First-principles data

formula & space group & system & method & remark & result & experimental value \\
\hline
rhombohedral In$_3$Al$_2$P$_3$As$_2$ & R3m, rhombohedral & at p = 1.5 GPa & PET-OMat-S (machine-learned potential) & - & lowest optical-branch frequency at the BZ center (negative for an imaginary mode) 36.68 cm^-1 & - \\
K3InNb2O8 & P-3m1 & - & PBEsol & - & volume 17 Å³ per atom & - \\
rhombohedral barium titanate & R3m, rhombohedral & - & PBEsol & doubtful: two programs disagree under PBEsol & isotropically averaged linear thermal expansion coefficient (TEC) at 300 K 6.568 ×10⁻⁶ K⁻¹; α$_c$ at 300 K 4.626 ×10⁻⁶ K⁻¹; Grüneisen constant γ at 300 K 0.923 & BaTiO3 (P4mm): linear thermal expansion coefficient 6.2 10⁻⁶/K (single crystal, along c, 277 to 293 K); BaTiO3 (tetragonal perovskite, P4mm): linear thermal expansion coefficient 6.3 10⁻⁶/K (293 K, average over axes), Grüneisen parameter 1 (293 K) \\
Al4NAs2Sb & I-4 & - & HISS+SOC & - & calculated minimum vertical band gap 1.030 eV & - \\
tetragonal ordered Mg$_{0.5}$Zn$_{0.5}$Cl$_2$ & I-4, tetragonal & - & DD-r2SCANH & - & calculated bandgap 8.5 eV & - \\
tetragonal TiAgAl$_2$ & P4mm, tetragonal & - & OFR2 & - & ΔE$_f$ -0.1 eV/atom & - \\
cubic tin disulfide (SnS$_2$) & Fd-3m, cubic & uniaxially strained by -2.4% along [001] & RS-DDH & - & calculated minimum vertical band gap 2.257 eV & unstrained SnS2 (CdI2 type, P-3m1): smallest direct gap 2.88 eV (single crystal, forbidden direct transitions, optical absorption) \\
monoclinic Cu$_2$ZnCdV$_2$O$_8$ & C2/m, monoclinic & - & r2SCAN & doubtful & m$_e$* 5.76 m_e & - \\
tetragonal Ag$_2$Rh$_5$ & I4/mmm, tetragonal & uniaxially strained by +3% along [001] & HSE06 & - & volume 15 Å³ per atom & - \\
tetragonal CaAg$_2$Ge$_2$ & I4/mmm, tetragonal & uniaxially strained by -2% along [110] & PBEsol & - & volume 20 Å³ per atom & unstrained CaAg2Ge2 (I4/mmm): volume 20.49 Å³/atom (diffraction) \\
orthorhombic Lu$_2$Sc$_2$S$_4$BrCl$_3$ & Fmm2, orthorhombic & - & r2SCAN+D3(BJ) & - & ΔE$_f$ -2.4 eV/atom & - \\
Mg4SSe2Te & P-4m2 & - & r2SCAN & - & lowest optical-branch frequency at the BZ center (negative for an imaginary mode) 54.32 cm^-1; average κ$_L$ at 300 K 10.70 W m⁻¹ K⁻¹; basal-plane (⊥ c) lattice thermal conductivity at T = 300 K 12.54 W m⁻¹ K⁻¹; c-axis phonon thermal conductivity κ$_{ph}$ at T = 300 K 7.020 W m⁻¹ K⁻¹; average lattice thermal conductivity of the isotopically pure crystal at 300 K 11.32 W m⁻¹ K⁻¹ & - \\
hexagonal YHI$_2$ & P6$_3$/mmc, hexagonal & - & rVV10 & - & C$_{13}$ 9.24 GPa; C$_{33}$ 36.34 GPa; C$_{44}$ 6.87 GPa; Poisson's ratio (Voigt–Reuss–Hill average) 0.269 & - \\
monoclinic PtPdSn & C2/m, monoclinic & - & PBEsol & - & volume 17 Å³ per atom & - \\
wurtzite CdTe & P63mc & +1% biaxial strain in the (11-20) plane & r2SCANh+SOC & - & calculated bandgap 1.4 eV & CdTe (P63mc): band gap 1.47 eV (film, UV-Vis absorption) \\
hexagonal FeCo$_4$Mn & P6/mmm, hexagonal & uniaxially strained by +1.2% along [0001] & LDA & doubtful & net magnetization 0.6 Bohr magnetons per atom & - \\